DFT results

When tetragonal YBiTe in No. 129 is calculated with r²SCAN+rVV10, the volume is 30 Å³ per atom. We ran r²SCAN on orthorhombic TiCu2Ga3 in No. 65 and found that its volume is 14 Å³ per atom. When trigonal Sr3Mg2Cu2Sb4 in No. 164 is calculated with r²SCAN+rVV10, the volume is 27 Å³ per atom. When potarite (PdHg) is calculated with r²SCAN, the volume is 17 Å³ per atom. In the lab, PdHg (P4/mmm) shows a volume of 16.95 Å³/atom (diffraction). We ran r²SCAN on rhombohedral ZnAlPSe in No. 160 and found that its volume is 21 Å³ per atom. We ran r²SCAN+U+rVV10 on monoclinic YCrCl6 in No. 5 and found that its volume is 26 Å³ per atom. We ran r²SCAN on orthorhombic Hf2RuIr in No. 63 and found that its volume is 17 Å³ per atom. We ran r²SCAN on tetragonal Y2Ir4ZnGa3 in No. 115 and found that its volume is 18 Å³ per atom.